DFT results

DFT (r2SCAN) run on orthorhombic InGa2As3 [Cmc2_1, No. 36], (010) face, 3.5 Å thin film finished: ionisation energy = 5.43 eV
DFT (LDA) run on wurtzite ZnO [P6_3mc, No. 186], (10-10) face, 8.4 Å thin film finished: ionisation energy = 6.28 eV; vs measured: ionisation energy 7.82 eV ((10-10) face)
DFT (PBE) run on AlAs, (110) slab, approximately 14 Å thick, with Sb on the outermost As sites finished: ionisation energy = 4.70 eV
DFT (r2SCAN) run on MgTiO3, As substituting for O in a sheet, 1 in 18 (remark: doubtful) finished: ionisation energy = 4.42 eV